With r2SCAN+U, we obtain for Cs3CrF5 (P4/mbm) a volume of 21.9 Å³ per atom. Calculations on Zn2Cu3Pd2 (R-3m) with DFT (r2SCAN) yield a volume of 13.0 Å³ per atom. With DFT (PBE), we obtain for Sn2Pt11Co5 (Cmmm) a volume of 15.0 Å³ per atom. Calculations on TcBaSi (P4/nmm) with DFT (PBE) yield a volume of 30.0 Å³ per atom. With DFT (r2SCAN), we obtain for PdRb2I5 (Cmmm) a volume of 43.8 Å³ per atom. Calculations on spinel manganese(IV) oxide with PBE+U yield a volume of 11.6 Å³ per atom. In the lab, MnO2 (P42/mnm) shows a volume of 9.25 Å³/atom (diffraction). Calculations on NiCuO2 (C2/m) with r2SCAN+U yield a volume of 9.6 Å³ per atom. With r2SCANh, we obtain for CaCdB2O5 (P21/c) a volume of 11.8 Å³ per atom. Calculations on Fe3MgAs2 (P4mm) with DFT (r2SCAN) yield a volume of 15.1 Å³ per atom. With DFT (r2SCAN), we obtain for Ti3W2C5 (R-3m) (no spin) a volume of 10.1 Å³ per atom. With r2SCAN+U, we obtain for Pt2CoO6 (P42/mnm) a volume of 10.6 Å³ per atom. With r2SCAN+U, we obtain for Mn2CaO8 (P-3m1) a volume of 14.9 Å³ per atom. Calculations on MnF3 (C2/c) with r2SCAN+U yield a volume of 12.6 Å³ per atom. Experimentally, it has a volume of 12.55 Å³/atom (diffraction). Calculations on LaMgCu2 (R-3m) with DFT (r2SCAN) yield a volume of 20.9 Å³ per atom. With DFT (r2SCAN), we obtain for HfZr5Ir3 (Fmmm) a volume of 20.3 Å³ per atom. Calculations on magnesium tetraphosphide (P21/c) with DFT (r2SCAN) yield a volume of 19.7 Å³ per atom.